Calculated properties

Calculations on L12 TaIr3 (space group Pm-3m) with vdW-DF-cx yield an average volume per atom of 14.8 Å^3/atom. In experiments on it, the volume is 14.70 Å³/atom (diffraction).
With GGA-PBEsol, we obtain for SnGeSiN4 (space group Pm) (-0.5% uniaxial strain along [100]) an average volume per atom of 12.7 Å^3/atom.
With GGA-PBE, we obtain for trigonal Mg₂Zn₂S₃Se (space group P3m1) an average volume per atom of 22.5 Å^3/atom.
Calculations on wurtzite CuH with GGA-PBE yield an average volume per atom of 8.0 Å^3/atom. Experiment gives it a volume of 8.36 Å³/atom (diffraction).